Simulation summary

Task: estimate the r2SCAN result for HgInPS [R3m].
Answer: formation energy -0.34 eV per atom

Q: What does r2SCAN give for Li₃CuAg₂At₆ [P31m]?
A: The formation energy is -0.85 eV per atom.

Task: estimate the vdW-DF-cx result for Mg3Co2Cu [Cmmm].
Answer: formation energy 0.16 eV per atom

Task: estimate the rVV10 result for SiBiS₃ [P3̄1m].
Answer: hole mass (harmonic mean over directions) 0.588 m_e, shear modulus (Hill average) 12.65 GPa, Young's modulus (Hill average) 33.27 GPa, elastic constant C11 80.26 GPa and elastic constant C12 35.92 GPa

Q: What does rVV10 give for Hf₂NbSn [P4/mmm]?
A: The density of states within about 0.2 eV of the Fermi level is 0.713 states/eV per atom and the mean Fermi velocity is 3.861 10⁵ m/s.

Q: What does PBEsol give for Ti6GaAs2 [P-62m]?
A: The bulk modulus is 144 GPa.

Task: estimate the PBEsol result for palladium diselenide [Pbca] (+2% strain along the [100] axis, no transverse cell relaxation).
Answer: mean distance to the nearest neighbour 2.488 Å, shortest distance from Pd to its first shell of neighbours 2.574 Å and longest distance from Pd to its first shell of neighbours 2.618 Å

Task: estimate the WC result for Sr2FeTaO6 [Fm-3m] (remark: not the ground state).
Answer: density of states within about 0.2 eV of the Fermi level 0.176 states/eV per atom, spin polarisation near the Fermi level 11.22 % and largest spin moment on one atom 3.912 μB

Q: What does r2SCAN+rVV10 give for CSi3 [P-6m2]?
A: The volume is 14.7 Å³ per atom.

Q: What does WC give for MgLaAuGa [F4̄3m]?
A: The mean Fermi velocity is 6.574 10⁵ m/s.

Q: What does r2SCAN-L give for Fe₂NiGa inverse Heusler alloy?
A: The volume is 11.7 Å³ per atom.
Measurements on Fe2NiGa (Fm-3m) find a volume of 12.07 Å³/atom (diffraction).

Task: estimate the r2SCAN+D3(BJ)-ATM+SOC result for LaPt₂Au [P4/mmm].
Answer: volume 19.3 Å³ per atom

Task: estimate the PET-OMAD-S (machine-learned potential) result for Ca₅MgTe₆ [P31m] (remark: doubtful).
Answer: formation energy -1.38 eV per atom

Task: estimate the HSE06 result for Cu₃Al₂ [I4/mmm].
Answer: calculated band gap 0.00 eV
Measurements on Cu3Al2 (δ) find a band gap of 0 eV (metallic, no gap).

Q: What does SevenNet-0 (machine-learned potential) give for MnRh2Ga [Fm-3m] (remark: without LO-TO splitting)?
A: The highest zone-center phonon frequency is 215 cm⁻¹.

Q: What does r2SCAN give for Y₂ScAlN₄ [R3m]?
A: The calculated band gap is 0.65 eV.